Calculated properties

PBEsol+D3(BJ) gives wurtzite cadmium sulfide an average volume per atom of 24.1 Å³ per atom. Experimentally, it has a volume of 25.12 Å³/atom (diffraction).

PBE+D3(BJ) gives AuScCl4 (gold scandium chloride) in C2/m, No. 12 an average volume per atom of 25.8 Å³ per atom.

PET-OMAD-S (machine-learned potential) predicts that Nb2Mo in P-3m1 has an average volume per atom of 16.7 Å³ per atom.

rigid-ion Morse (force field) gives GeSi2O6 in C222, No. 21 (3 GPa) an average volume per atom of 14.6 Å³ per atom.

LDA predicts that Co4HfNbSi4 (cobalt hafnium niobium silicide) in Cmmm, No. 65 (+2.4% biaxial strain parallel to (010)) has an average volume per atom of 12.8 Å³ per atom.

LDA predicts that LaNdB8C4 in I4/mmm, No. 139 (remark: not the ground state) has an average volume per atom of 9.0 Å³ per atom.

PBE predicts that ruthenium monosilicide in P6_3/mmc, No. 194 (relaxed from the NiAs structure type) has an average volume per atom of 14.4 Å³ per atom.

PBEsol gives Sr2HfMnO6 in P4/mmm (+4.5% uniaxial strain along [100]) (remark: not the ground state) an average volume per atom of 12.8 Å³ per atom.